Computed values

| Formula | Symmetry | System | Theory | Remark | Result | expt. |
|---|---|---|---|---|---|---|
| orthorhombic Ag2CdSnS4 | Ama2 | - | r2SCAN | - | effective mass of electrons 0.11 mₑ | - |
| AgAlO2 | P63/mmc | +2.4% shear strain between [11-20] and [1-100] | r2SCAN | - | strain energy per atom 2.279 meV per atom; tangential stress 2.756 GPa | - |
| monoclinic C6H3F3 | C2/c | under 3 GPa pressure | r2SCAN+D4 | doubtful | hole effective mass (harmonic mean over directions) 6.760 mₑ | - |
| tetragonal YbFCl | P4/nmm | - | PBEsol | - | hole effective mass (harmonic mean over directions) 1.082 mₑ; median optical excitation energy 10.32 eV | - |
| orthorhombic BaCu2Se2 | Pnma | -1.5% (001) biaxial strain | M06-HF | - | theoretical energy band gap 6.9 eV | unstrained BaCu2Se2 (Pnma): band gap = 1.8 eV (powder, 295 K, diffuse reflectance) |
| AuIn | P4/mmm | - | LDA | - | theoretical energy band gap 0.0 eV | AuIn (phase not stated): band gap = 0 eV (a metal, no gap) |
| trigonal CuPdAu7 | P-31c | - | LDA | doubtful: it includes the strain energy of another functional's geometry | energy relative to the P312 ordering 2.477 meV per atom | - |
| tetragonal Ca2YFe3O8 | P4/mmm | - | r2SCAN | - | ρ 4.521 g/cm3; average nearest-neighbor distance 2.034 Å; a-axis lattice constant 3.798 Å; lattice parameter c 11.83 Å; mean distance between the calcium site and the 12 closest atoms 2.813 Å | - |
| 21H-SiC | P3m1 | +2% biaxial strain in the (0001) plane | Vashishta (force field) | - | volume per atom 11 A^3/atom | unstrained SiC (24-layer polytype, R3m): volume = 10.37 Å³/atom (diffraction) |
| orthorhombic CeNiAlGa3 | Cmcm | - | MACE-MPA-0 (machine-learned potential) | - | polycrystalline shear modulus in the Voigt-Reuss-Hill approximation 51.73 GPa; E_Hill 128.5 GPa; Voigt-Reuss-Hill Poisson ratio ν_VRH 0.242; longitudinal wave speed cL in a polycrystal 4.713 km/s; shear sound speed (polycrystalline) 2.749 km/s; θD from the mean sound velocity 349.1 K | - |
| trigonal SnHg2STe2 | P3m1 | - | PET-MAD-S 1.6 (machine-learned potential) | - | polycrystalline shear modulus in the Voigt-Reuss-Hill approximation 9.16 GPa; E_Hill 25.00 GPa; stiffness matrix element C11 63.60 GPa; stiffness matrix element C12 48.14 GPa; stiffness matrix element C13 14.62 GPa; stiffness matrix element C33 31.72 GPa | - |
| orthorhombic SrO2 | Pnma | +1.5% (010) biaxial strain | r2SCAN | - | hole effective mass (harmonic mean over directions) 1.684 mₑ; strain energy per atom 2.678 meV per atom; mean in-plane stress σ∥ (positive = tensile) 1.868 GPa | - |
| monoclinic MgHfZnCd | Cm | - | SG4 | doubtful: it includes the strain energy of another functional's geometry | energy relative to the Pmmm ordering -12.34 meV per atom | - |
| monoclinic Hf5PbSe8 | C2/m | - | rVV10 | - | volume per atom 24 A^3/atom | - |
| chalcopyrite AgInSe2 | I-42d | -0.5% (110) biaxial strain | OFR2 | doubtful: the gap is so narrow that the bands may be crossed or inverted | theoretical Eg (direct) 0.100 eV | unstrained AgInSe2 (chalcopyrite, I-42d): band gap = 1.24 eV (direct) |
| hexagonal Mg3La3Pt2Pd | P-62m | - | HSE03 | - | theoretical energy band gap 0.0 eV | - |
| Pt4Co4Si3Ge | Pm | - | r2SCAN | - | theoretical energy band gap 0.0 eV | - |
| cubic CoO | F-43m | noncoplanar tetrahedral spin state | HSE06 | - | theoretical energy band gap 2.5 eV | - |
| monoclinic Fe2InGa3Se8 | C2 | spin-restricted | r2SCAN | - | theoretical energy band gap 0.0 eV | - |
| orthorhombic PdAu4 | Immm | - | PBEsol | - | enthalpy of formation -0.1 eV/atom | - |
| trigonal AlSiO3 | P-31m | +1.5% (0001) biaxial strain, out-of-plane dimension fixed | r2SCAN-L | doubtful | effective mass of electrons 1.18 mₑ | - |
| tetragonal EuCuAs | P4/nmm | - | HSE06 | - | D(E) averaged from about 0.2 eV below to about 0.2 eV above EF 0.093 states/eV per atom; spin polarization P close to the Fermi level 81.70 %; max. atomic spin moment ms 6.700 Bohr magnetons | EuCuAs (hexagonal BeZrSi-type, P63/mmc): ordered moment = 6.95 μB (for Eu, 1.5 K, powder neutron diffraction) |
| monoclinic AlBiS | C2/m | lattice fixed to that of InBiS | r2SCAN+D3(BJ) | - | average nearest-neighbor distance 2.446 Å; mean distance between the aluminum site and the 4 closest atoms 2.467 Å | - |
| monoclinic Pb2YNbO6 | C2/m | - | r2SCAN | - | effective mass of electrons 0.34 mₑ | - |